Computed values

* Nb₂CN (P4/mmm): optB86b-vdW (remark: doubtful: it includes the strain energy of another functional's geometry) total-energy difference E − E(ordered R-3m) 34.11 meV per atom
* ZrTi₄N₅ (R-3m), under biaxial strain of +0.8% in the (10-10) plane: PBE electronic density of states near the Fermi level (within about 0.2 eV) 0.433 states/eV per atom, ΔE vs. the undeformed cell 2.074 meV per atom, mean biaxial stress (tension positive) 4.211 GPa
* SnGeSeTe, isolated sheet, uniaxially strained by +2% along a shortest lattice vector: GLLB-SC calculated minimum direct band gap 1.381 eV
* V₂WMoS₈ (P-6m2): PBE net magnetic moment μ 0.14 μB per atom
* Co₃Cu₃Sn₂ (Amm2), under biaxial strain of -3% in the (001) plane: PBEsol net magnetic moment μ 0.26 μB per atom
* Mg₃PAs (Pmm2), under biaxial strain of +3% in the (010) plane: PBEsol (remark: doubtful) static relative permittivity 14.5
* Al₄PAs₃ (Pmm2): GFN1-xTB (tight binding) isotropic shear modulus μ (Hill approximation) 30.50 GPa, VRH-averaged elastic modulus E 79.71 GPa, Poisson's ratio (Hill) 0.307, theoretical Vickers hardness (Hv, empirical model) 4.606 GPa, longitudinal wave speed cL in a polycrystal 5.586 km/s, polycrystalline transverse sound velocity 2.950 km/s
* Ge₃C (P6₃mc): LDA electronic density of states near the Fermi level (within about 0.2 eV) 0.177 states/eV per atom
* PbCa₃O₄ (C2/m): MACE-MPA-0 (machine-learned potential) (remark: without LO-TO splitting) top zone-centre optical mode 433 cm-1
* HfZrSe₄ (C2/m), -1% uniaxial deformation along [100]: PBE+D3(BJ) ΔE vs. the undeformed cell 0.344 meV per atom, uniaxial stress (tension positive) -0.426 GPa
* WReS3Se, sheet: r2SCAN+rVV10 electronic density of states near the Fermi level (within about 0.2 eV) 0.485 states/eV per atom
* Sr2TiTaO6 (P4/mmm), +1.5% uniaxial strain along [100]: MACE-MPA-0 (machine-learned potential) volume per atom 13.0 Å³/atom
* RbKGeF6 (P3m1): vdW-DF calculated minimum direct band gap 5.267 eV
* SrGa₂ (strontium digallide) (P6/mmm), -1.5% uniaxial deformation along [1-100]: PBEsol (remark: without LO-TO splitting) top zone-centre optical mode 235 cm-1
* Ga₅AlN₆ (P3m1): PBEsol hole conductivity effective mass (directional harmonic mean) 0.527 m0
* La3AlO6 (R-3), on the lattice of La3ScO6: SCAN calculated minimum direct band gap 4.270 eV
* SnGeSi₃ (Cm): PBEsol volume per atom 23.2 Å³/atom
* Nb₆CP₅ (P2/m): revPBE calculated band gap 0.00 eV
* Be₂Ge (Fm-3m): PBEsol volume per atom 12.6 Å³/atom
* ScAlN2 (C2/m), +2% biaxial strain in the (001) plane: LDA calculated minimum direct band gap 1.454 eV
* In₂GaN₃ (P-3m1), under biaxial strain of +2.25% in the (10-10) plane: PET-OMAD-S (machine-learned potential) ΔE vs. the undeformed cell 11.00 meV per atom, mean biaxial stress (tension positive) 6.633 GPa
* Sr₂TiNbO₆ (P4/mmm), under biaxial strain of -1.5% in the (001) plane: revTPSS electronic density of states near the Fermi level (within about 0.2 eV) 0.205 states/eV per atom
* NbWO₅ (I4mm), pressure: 20 GPa: r2SCAN+rVV10 electronic density of states near the Fermi level (within about 0.2 eV) 0.159 states/eV per atom
* Cu₂WS₄ (copper tungsten sulfide), isolated sheet, uniaxially strained in-plane by +4%, normal to a shortest lattice vector: r2SCAN CBM depth below vacuum 4.22 eV
* Hf₂TiCN₂ (P3m1), (11-20) in-plane biaxial strain of +1%, no out-of-plane cell relaxation: PBE calculated band gap 0.00 eV
* C15 LaPt₂: PET-MAD-S 1.6 (machine-learned potential) volume per atom 20.0 Å³/atom; vs measured: volume 19.43 Å³/atom (diffraction)
* Ga4TeSe3 (P3m1), +1.5% uniaxial strain along [1-100]: PBE+D3(BJ) volume per atom 26.1 Å³/atom
* rhombohedral LaGaO3 (R-3c), on the lattice of GdGaO3: PBE calculated minimum direct band gap 3.925 eV; vs measured: unstrained LaGaO3 (orthorhombic perovskite, Pnma): band gap 4.4 eV
* PtAu₃Bi₂Sn₂ (P3m1): SevenNet-l3i5 (machine-learned potential) volume per atom 24.5 Å³/atom
* Na₃LuV₂O₈ (P2₁/c): r2SCAN net magnetic moment μ 0.00 μB per atom
* KAu₃S₂ (C2/m), under biaxial strain of -0.75% in the (001) plane: PBE maximum distance from K to its first-shell neighbors 3.545 angstrom
* rock-salt CrN (Fm-3m): MACE-MPA-0 (machine-learned potential) (remark: not the ground state) isotropic shear modulus μ (Hill approximation) 37.54 GPa, VRH-averaged elastic modulus E 103.7 GPa, elastic constant C11 320.0 GPa, elastic constant C12 58.11 GPa, elastic constant C44 10.40 GPa, Poisson's ratio (Hill) 0.381; vs measured: Young's modulus 400 GPa (298 K); CrN (Fm-3m): C11 540 GPa (film, X-ray diffraction strain analysis of a polycrystalline coating), Poisson's ratio 0.22 (film)